Formula	Space group	System	Theory	Remark	Result	observed
hexagonal MoReS$_{4}$	P-6m2, no. 187	-	r2SCAN+rVV10	-	density of states within about 0.2 eV of the Fermi level 0.546 states/eV per atom	-
ZrTaC2	R-3m	-	GGA-PBEsol	-	density of states within about 0.2 eV of the Fermi level 0.275 states/eV per atom; mean Fermi velocity 7.438 10⁵ m/s	-
Ba2TiWO6	P4/mmm	-	LAK	-	density of states within about 0.2 eV of the Fermi level 0.281 states/eV per atom	-
tetragonal Ti$_{2}$CoAl$_{3}$	P4mm, no. 99	at 5 GPa	WC	-	density of states within about 0.2 eV of the Fermi level 0.775 states/eV per atom	-
orthorhombic TiW	Cmmm, no. 65	+2% biaxial strain in the (001) plane, other dimensions held	GGA-PBE	-	density of states within about 0.2 eV of the Fermi level 1.376 states/eV per atom; mean Fermi velocity 4.020 10⁵ m/s	-
CuSn3	P63/mmc	-	r2SCAN+D3(BJ)	doubtful	density of states within about 0.2 eV of the Fermi level 0.508 states/eV per atom	-
rhombohedral CuAl$_{2}$B$_{6}$	R-3m, no. 166	-	DFT-LDA	-	density of states within about 0.2 eV of the Fermi level 0.163 states/eV per atom	-
orthorhombic AuAg$_{3}$	Cmmm, no. 65	-	rSCAN	-	density of states within about 0.2 eV of the Fermi level 0.258 states/eV per atom	-
delta′-NbN	P63/mmc	-	GGA-PBE	-	density of states within about 0.2 eV of the Fermi level 0.204 states/eV per atom; mean Fermi velocity 4.527 10⁵ m/s; Drude plasma energy (mean over directions) 3.294 eV; Drude plasma energy (in the basal plane) 3.072 eV; Drude plasma energy (along c) 3.698 eV; resistivity times mean free path, ρλ (mean over directions) 21.96 10⁻¹⁶ Ω m²	NbN (Fm-3m): plasma energy 7.17 eV (film, 295 K, Drude-Lorentz fit to published optical spectra), plasma energy 8.89 eV (film, Drude-Lorentz fit to a published dielectric function)
CuIn2Te4	I-4	+2% biaxial strain in the (100) plane, other dimensions held	GGA-PBE	-	density of states within about 0.2 eV of the Fermi level 0.561 states/eV per atom	-
SrCo2P2	I4/mmm	-	GGA-PBE	-	density of states within about 0.2 eV of the Fermi level 0.694 states/eV per atom; spin polarisation near the Fermi level 32.70 %; largest spin moment on one atom 0.334 μB	-
monoclinic MnRuP$_{2}$	P2$_{1}$/m, no. 11	-4.5% biaxial strain in the (100) plane	r²SCAN	-	density of states within about 0.2 eV of the Fermi level 0.264 states/eV per atom	-
diamond-cubic Sn	-	+1% biaxial strain in the (111) plane, other dimensions held	GGA-PBEsol	-	density of states within about 0.2 eV of the Fermi level 0.057 states/eV per atom	-
Ti2Ru3RhAl2	P4/mmm	+2% biaxial strain in the (001) plane, other dimensions held	SCAN	-	density of states within about 0.2 eV of the Fermi level 0.330 states/eV per atom	-
NaS	Pm-3m	at 6 GPa	GGA-PBEsol	-	density of states within about 0.2 eV of the Fermi level 0.750 states/eV per atom; mean Fermi velocity 5.839 10⁵ m/s	-
tetragonal CuNi$_{3}$	I4/mmm, no. 139	at 6 GPa	revPBE	-	density of states within about 0.2 eV of the Fermi level 1.180 states/eV per atom; mean Fermi velocity 2.236 10⁵ m/s; spin polarisation near the Fermi level -68.11 %; largest spin moment on one atom 0.564 μB	-
orthorhombic RuB$_{4}$	Pnnm, no. 58	-1.2% uniaxial strain along [100]	GGA-PBEsol	-	density of states within about 0.2 eV of the Fermi level 0.219 states/eV per atom	-
tetragonal TaNbCN	P4/mmm, no. 123	-	GGA-PBEsol	-	density of states within about 0.2 eV of the Fermi level 0.392 states/eV per atom; mean Fermi velocity 8.527 10⁵ m/s	-
tetragonal PdPt$_{3}$Si$_{4}$	I4mm, no. 107	-	GGA-PBE	-	density of states within about 0.2 eV of the Fermi level 0.158 states/eV per atom	-
NbSiC2	P3m1	on the lattice of TiSiC2	r²SCAN	-	density of states within about 0.2 eV of the Fermi level 0.273 states/eV per atom	-
VNbO4	I-4m2	-	GGA-PBEsol	-	density of states within about 0.2 eV of the Fermi level 0.579 states/eV per atom; spin polarisation near the Fermi level 89.67 %; largest spin moment on one atom 1.330 μB; energy relative to the P21/c structure 41.50 meV/atom	-
orthorhombic Cu$_{2}$Se	Cmcm, no. 63	-	revPBE	-	density of states within about 0.2 eV of the Fermi level 0.055 states/eV per atom	-
β-In$_{2}$Se$_{3}$	R-3m, no. 166	on the lattice of Sb2Se3	PBE+D3(BJ)	doubtful	density of states within about 0.2 eV of the Fermi level 0.079 states/eV per atom	-
tetragonal ZnGeSn$_{2}$N$_{4}$	I-4, no. 82	-	PBEsol+D3	-	density of states within about 0.2 eV of the Fermi level 0.157 states/eV per atom	-